Simulation summary

- orthorhombic ScWCr in Imma, #74: r2SCAN maximum integrated spin magnetization within an atomic sphere 2.51 μ_B, energy of the lowest competing magnetic order relative to the lowest altermagnetic order -27 meV per magnetic atom
- α-copper(II) iodate: r2SCAN maximum integrated spin magnetization within an atomic sphere 0.69 μ_B, energy of the lowest competing magnetic order relative to the lowest altermagnetic order -1.7 meV per magnetic atom
- trigonal CaY in P3m1, #156: r2SCAN maximum integrated spin magnetization within an atomic sphere 0.47 μ_B
- monoclinic strontium cobaltite (SrCoO3) in C2/c, #15: r²SCAN+U maximum integrated spin magnetization within an atomic sphere 0.92 μ_B, energy of the lowest competing magnetic order relative to the lowest altermagnetic order -1.5 meV per magnetic atom [measured: SrCoO3 (cubic perovskite, Pm-3m): ordered moment 2.5 μB (single crystal, for Co, high-pressure synthesis)]
- triclinic LiMnHP2O7 in P-1, #2: r²SCAN+U maximum integrated spin magnetization within an atomic sphere 4.22 μ_B
- tetragonal MnRhPdGe in I-4m2, #119: r2SCAN maximum integrated spin magnetization within an atomic sphere 3.99 μ_B
- monoclinic Zn2NiIrO6 in P21/c, #14: r²SCAN+U maximum integrated spin magnetization within an atomic sphere 1.65 μ_B, energy of the lowest competing magnetic order relative to the lowest altermagnetic order -8.7 meV per magnetic atom
- tetragonal LuMn4Al8 in I4/mmm, #139: r2SCAN maximum integrated spin magnetization within an atomic sphere 2.67 μ_B, energy of the lowest competing magnetic order relative to the lowest altermagnetic order -78 meV per magnetic atom
- cubic Ti5Mn24 in I-43m, #217: r2SCAN maximum integrated spin magnetization within an atomic sphere 3.42 μ_B, mean spin-splitting energy over the uppermost 1 eV of the occupied bands 0.035 eV, splitting between spin-up and spin-down bands averaged over the bottom 1 eV of empty states 0.027 eV, maximum current spin polarization 19 %
- triclinic silver(II) triflate (AgC2S2O6F6) in P-1, #2: r²SCAN+rVV10 maximum integrated spin magnetization within an atomic sphere 0.48 μ_B
- triclinic BaCr2(P2O7)2 in P-1, #2: r²SCAN+U maximum integrated spin magnetization within an atomic sphere 2.42 μ_B
- triclinic Sr5Np5O19 in P1, #1: r²SCAN+U maximum integrated spin magnetization within an atomic sphere 1.72 μ_B
- cubic Ba2BiRuO6 in Fm-3m, #225: r2SCAN maximum integrated spin magnetization within an atomic sphere 1.64 μ_B
- tetragonal Rb3V2F7 in I4/mmm, #139: r²SCAN+U maximum integrated spin magnetization within an atomic sphere 2.26 μ_B
- monoclinic KGd(CO3)2 in C2/c, #15: r2SCAN maximum integrated spin magnetization within an atomic sphere 6.87 μ_B
- tetragonal UFeAs2 in P4/nmm, #129: r2SCAN maximum integrated spin magnetization within an atomic sphere 2.94 μ_B
- langbeinite-type K2Ni2(SO4)3: r²SCAN+U maximum integrated spin magnetization within an atomic sphere 1.75 μ_B, mean spin-splitting energy over the uppermost 1 eV of the occupied bands 0.005 eV, splitting between spin-up and spin-down bands averaged over the bottom 1 eV of empty states 0.00 eV, energy of the lowest competing magnetic order relative to the lowest altermagnetic order 0.0 meV per magnetic atom [measured: ordered moment 2.44 μB (cubic langbeinite, single crystal, for Ni, 0.7 K, pulsed-field magnetization up to 60 T)]
- K2AgMgF6 in P4/mmm: r2SCAN maximum integrated spin magnetization within an atomic sphere 0.29 μ_B
- tetragonal RuIrO4 in I41md, #109: r2SCAN maximum integrated spin magnetization within an atomic sphere 0.68 μ_B, mean spin-splitting energy over the uppermost 1 eV of the occupied bands 0.102 eV, splitting between spin-up and spin-down bands averaged over the bottom 1 eV of empty states 0.11 eV, maximum current spin polarization 72 %, energy of the lowest competing magnetic order relative to the lowest altermagnetic order 25 meV per magnetic atom
- Lu2Mn12P7 in P-6: r2SCAN maximum integrated spin magnetization within an atomic sphere 3.68 μ_B
- orthorhombic FrCoPO4 in Pna21, #33: r²SCAN+U maximum integrated spin magnetization within an atomic sphere 2.51 μ_B, mean spin-splitting energy over the uppermost 1 eV of the occupied bands 0.016 eV, splitting between spin-up and spin-down bands averaged over the bottom 1 eV of empty states 0.005 eV
- monoclinic Zn2VWO6 in P21/c, #14: r²SCAN+U maximum integrated spin magnetization within an atomic sphere 1.54 μ_B, mean spin-splitting energy over the uppermost 1 eV of the occupied bands 0.046 eV, splitting between spin-up and spin-down bands averaged over the bottom 1 eV of empty states 0.070 eV, energy of the lowest competing magnetic order relative to the lowest altermagnetic order 6.0 meV per magnetic atom
- tetragonal BaRh2SnSb in P4/nmm, #129: r2SCAN maximum integrated spin magnetization within an atomic sphere 0.35 μ_B
- orthorhombic CeAsS in Pnma, #62: r2SCAN maximum integrated spin magnetization within an atomic sphere 0.93 μ_B, energy of the lowest competing magnetic order relative to the lowest altermagnetic order -56 meV per magnetic atom